crystal	symmetry	case	theory	volume [Å³ per atom]	experiment
lanthanum copper oxyselenide	No. 129	-	r2SCAN	18.1	volume 18.19 Å³/atom (diffraction)
Cs4Au7Sn2	R-3m	-	r2SCAN	31.6	volume 30.41 Å³/atom (diffraction)
Y6Pd2C	No. 12	-	HSE06	24.9	-
AlI3Cl6	No. 2	-	r2SCAN	41.0	AlI3Cl6 (C2/c): volume 32.59 Å³/atom (diffraction)
cadmium germanium phosphide chalcopyrite	-	-	r2SCAN	22.4	volume 22.15 Å³/atom (diffraction)
Y2Zn5Si	No. 11	-	r2SCAN+rVV10	18.1	-
HfSe2Br2	No. 12	-	r2SCAN+rVV10	27.1	-
ThHfZr2N4	No. 160	-	r2SCAN	13.1	-
SmPt4Al6	No. 187	-	r2SCAN	16.7	-
Hf2TiN3	No. 164	-	OFR2	10.8	-
HfZr4N6	No. 63	-	r2SCAN	12.2	-
BST50	No. 107	-	r2SCAN	12.5	-
TiCuSi	No. 62	-	r2SCAN	13.6	-
InAsS3	No. 36	-	optB86b-vdW	21.9	-
LaY2Te4	No. 63	-	r2SCAN+rVV10	33.1	-
Ag2CdSiO4	No. 82	-	r2SCANh	13.2	-
pseudobrookite-type aluminum titanate	-	-	r2SCAN	10.1	-
W2Ni3Pt4	No. 12	-	r2SCAN	13.7	-
CaPd2Au4	No. 139	-	r2SCAN	18.5	-
Sc35FeSb18P18	No. 156	-	r2SCAN	21.9	-
Ba2HoCu2CoO7	No. 26	-	r2SCAN+U	13.8	-
Co7Ir	No. 225	-	r2SCAN	11.5	-
Nb24As24Te24F	No. 69	NSP calculation	r2SCAN	21.3	-
Zn16AuSi15O48	No. 1	-	r2SCAN	11.2	-